Computed values

Compound, Space group, System, Method, Remark, Result, experimental value
LiSr4B3N6, Im-3m, -, HSEsol, -, formation enthalpy -1.19 eV atom⁻¹, -
Ca16Cr15O42(SO6), P-1, -, r2SCAN+U, -, shear modulus G 100 GPa; Young's modulus E 254 GPa, -
Zn8Se7S, F-43m, (110) surface, r²SCAN, "on the Zn4Se3S side of (110), next to S and Zn", "Ea(H2* dissociation, r2SCAN) 1.30 eV; energy barrier for dissociating gaseous H2 on the surface (r²SCAN) 1.241 eV; H2 dissociated-state energy with the fragments next to each other (r2SCAN meta-GGA) 0.96 eV; transition-state energy ETS for dissociative adsorption of H2 (r²SCAN) 1.24 eV", -
rhombohedral BTO, R3m, -, r²SCAN, -, formation enthalpy -3.41 eV atom⁻¹, "BaTiO3 (P4mm): formation enthalpy = -1660 kJ/mol, or -3.441 eV/atom (298 K, Barin's thermochemical tables)"